{"formula": "Ruddlesden–Popper Sr3Ti2O7", "case": "+0.75% isotropic strain within the (100) plane", "xc": "rigid-ion Morse (force field)", "volume per atom [A^3/atom]": 13, "measured": "unstrained Sr3Ti2O7 (I4/mmm): volume 12.92 Å³/atom (diffraction)"}
{"formula": "B4P2BiSb", "sg": "P3m1", "xc": "PET-OMAD-S (machine-learned potential)", "formation energy [eV atom⁻¹]": 0.3}
{"formula": "BaHfP2", "sg": "R-3m", "xc": "HSE06", "incompressibility [GPa]": 77}
{"formula": "bcc Ru", "xc": "r²SCAN", "volume per atom [A^3/atom]": 14, "measured": "Ru (P63/mmc): volume 13.55 Å³/atom (diffraction)"}
{"formula": "RuNi2Pt2Pd", "sg": "I4mm", "xc": "HSE06", "remark": "doubtful: it includes the strain energy of another functional's geometry", "formation energy [eV atom⁻¹]": -0.1}
{"formula": "delta-NbNi3", "case": "-1% axial strain in the [100] direction", "xc": "PET-OMAD-S (machine-learned potential)", "volume per atom [A^3/atom]": 12, "measured": "unstrained NbNi3 (Pmmn): volume 12.44 Å³/atom (diffraction)"}
{"formula": "CrZrN2", "sg": "C2/m", "case": "up-up-down spin configuration", "xc": "SOGGA", "N(E) within ~0.4 eV of EF [states/eV per atom]": 0.471, "spin polarization ratio near the Fermi energy [%]": 2.03, "largest on-site spin moment [Bohr magnetons]": 2.154, "energy relative to the ferromagnetically initialized state [meV per Cr atom]": 119.6}
{"formula": "Ag3AsS3Te", "sg": "R3m", "xc": "HSE06", "calculated VBM–CBM gap [eV]": 1.8}
{"formula": "FeCoPd4Ni5", "sg": "Cm", "case": "+3% isotropic strain within the (001) plane", "xc": "SevenNet-0 (machine-learned potential)", "volume per atom [A^3/atom]": 13}
{"formula": "TiSn3S7Se", "sg": "R3m", "case": "+2% strain along the [0001] axis, no transverse cell relaxation", "xc": "LAK", "average electron effective mass [mₑ]": 0.63}
{"formula": "Ag2AuCu5", "sg": "Amm2", "case": "under 15 GPa pressure", "xc": "v2-sregTM", "R at 589 nm [%]": 73.42, "optical constant n at 589 nm": 1.010, "extinction coefficient k at 589 nm": 3.340, "optical constant n at 193 nm": 1.130, "extinction coefficient k at 193 nm": 1.446}
{"formula": "Nb4Al2CN", "sg": "P-31m", "xc": "r²SCAN", "volume per atom [A^3/atom]": 14}